ordered Hf₀.₅Ti₀.₅O₂ [P4̄2₁m, #113] / LAK (remark: doubtful: it includes the strain energy of another functional's geometry) / ΔHf -3.6 eV atom⁻¹ [measured: HfTiO4 (orthorhombic alpha-PbO2 type, disordered, Pbcn): formation enthalpy -2034 kJ/mol (powder, 298 K, oxide-melt solution calorimetry with tabulated oxide enthalpies)]
NaBa₂O₃ [Immm, #71] / MACE-MPA-0 (machine-learned potential) / ΔHf -2.0 eV atom⁻¹
RhIrMo₂ [I4/mmm, #139] / DFT-r2SCAN / ΔHf -0.3 eV atom⁻¹
YNbO4 [C2/m] / DFT-r2SCAN / ΔHf -3.4 eV atom⁻¹
high-cristobalite AlPO₄ / OFR2 / ΔHf -2.6 eV atom⁻¹ [measured: AlPO4 (phase not stated): formation enthalpy -1733.8 kJ/mol (single crystal, 298 K)]
AlHgRbF₆ [P312, #149] / DFT-PBEsol / ΔHf -2.7 eV atom⁻¹
AuAgLa₂ [R3m, #160] / DFT-HSE06 / ΔHf -0.4 eV atom⁻¹
ordered Mg₀.₅Hg₀.₅Se [Pmn2₁, #31] / r²SCAN-L / ΔHf -0.7 eV atom⁻¹
Hf₃SrBaO₈ [Cm, #8] / vdW-DF-cx (remark: doubtful: it includes the strain energy of another functional's geometry) / ΔHf -3.5 eV atom⁻¹
Te₂AsPSe [C2/m, #12] / DFT (LDA) / ΔHf 0.0 eV atom⁻¹
InCuSb [F-43m] / PET-OMat-S (machine-learned potential) / ΔHf 0.0 eV atom⁻¹
SnMnCu₂SSe₃ [Cm, #8] / SevenNet-0 (machine-learned potential) / ΔHf -0.4 eV atom⁻¹
YLiSe₂ [R3m, #160] / RPA@r²SCAN / ΔHf -1.9 eV atom⁻¹
CoNi3Mn4 [Im-3m] / DFT-PBEsol / ΔHf 0.0 eV atom⁻¹
Ga₂Pd [I4/mcm, #140] / DFT-HSE06 / ΔHf -0.5 eV atom⁻¹
Ruddlesden-Popper RuBa₂O₄ / RPA@r²SCAN (remark: doubtful: it includes the strain energy of another functional's geometry) / ΔHf -2.2 eV atom⁻¹
Sc₄Gd [I4/mmm, #139] / MACE-MPA-0 (machine-learned potential) (remark: not the ground state) / ΔHf 0.1 eV atom⁻¹
LaNaSSe [R3m, #160] / PET-OMat-S (machine-learned potential) / ΔHf -1.8 eV atom⁻¹
CuLaC₂ [Amm2, #38] / DFT-PBEsol / ΔHf 0.0 eV atom⁻¹
Al₄BAs₃Sb₂ [R3m, #160] / WC (remark: doubtful: it includes the strain energy of another functional's geometry) / ΔHf -0.1 eV atom⁻¹
ZnCdSnO₃ [P3̄m1, #164] / DFT-PBEsol / ΔHf -1.0 eV atom⁻¹
Tl₄H₃F [I4/mmm, #139] / SevenNet-0 (machine-learned potential) (remark: doubtful: it relaxed to a cell whose proportions differ from the given one's by over 8%) / ΔHf -0.1 eV atom⁻¹
InGeSn₄Te₆ [C2/m, #12] / PET-OMat-S (machine-learned potential) / ΔHf -0.3 eV atom⁻¹
Ca3BeN2O [P4/mmm] / RPA@r²SCAN / ΔHf -1.7 eV atom⁻¹
Ag₂AcBSeS₃ [P1, #1] / SevenNet-0 (machine-learned potential) / ΔHf -0.8 eV atom⁻¹
Ba2CaS3 [Immm] / DFT-PBEsol / ΔHf -2.1 eV atom⁻¹
CrLi₂OF₅ [Cm, #8] / DFT-r2SCAN / ΔHf -2.8 eV atom⁻¹
HfZrLiZn [P4mm] / PET-OMat-S (machine-learned potential) / ΔHf 0.1 eV atom⁻¹
HfRh4Zn2Ga [P4/mmm] / TM / ΔHf -0.8 eV atom⁻¹
KLi2VO4 [I-42m] / MS2 / ΔHf -2.4 eV atom⁻¹
Cs₂PoBrCl₅ [I4mm, #107] / DFT-r2SCAN / ΔHf -1.6 eV atom⁻¹
Zr₂Hf₂CN₃ [P3̄m1, #164] / DFT-r2SCAN / ΔHf -1.6 eV atom⁻¹